Computed values

Within GW (G₀W₀@r2SCAN), Ca3CdS4 (space group Pmmm) is found to have a calculated smallest direct gap of 3.748 eV and a median energy of the optical transitions of 7.543 eV. Within GW (G₀W₀@r2SCAN), ZnS (space group P3m1) (+1% biaxial strain in the (10-10) plane) is found to have a calculated smallest direct gap of 3.490 eV. When unstrained ZnS (sphalerite, F-43m) is measured, the band gap is 3.6 eV (at Γ). Within TM, AgHg2AlSe2S2 (space group P1) is found to have a calculated smallest direct gap of 0.496 eV. Within r2SCAN, LiNbO2 (space group P6_3/mmc) (+1.5% uniaxial strain along [1-100]) is found to have a calculated smallest direct gap of 1.670 eV. Sb2Se2Te (space group R3m) was studied in M08-HX, where its calculated smallest direct gap equals 2.295 eV. Within SCAN+rVV10, Hf4Ni4TlInSb2 (space group I-4) is found to have a calculated smallest direct gap of 0.426 eV. Within HSE06, LuSF (space group P4/nmm) is found to have a calculated smallest direct gap of 2.338 eV, a shear modulus (Hill average) of 61.18 GPa, a Young's modulus (Hill average) of 156.3 GPa, an elastic constant C11 of 193.5 GPa, an elastic constant C12 of 83.69 GPa and an elastic constant C13 of 77.45 GPa. Within MS2, NiAs-type MgTe (space group P63/mmc) (+1% uniaxial strain along [11-20]) is found to have a calculated smallest direct gap of 2.584 eV. In the lab, unstrained MgTe (F-43m) shows a band gap of 3.5 eV (quoted in the Experimental column of Table 1). Ba2SrIn3Ge3H3 (space group R3) was studied in MS2, where its calculated smallest direct gap equals 0.447 eV. Within r2SCAN, MgCdSn4O6 (space group Pm) (+2% biaxial strain in the (001) plane, other dimensions held) is found to have a calculated smallest direct gap of 1.279 eV. ZnS2C2Se6F6 (space group R-3) was studied in HSE06+D3(BJ), where its calculated smallest direct gap equals 0.749 eV. Within evGW0@PBEsol, Zn2STe (space group I-42d) is found to have a calculated smallest direct gap of 2.770 eV.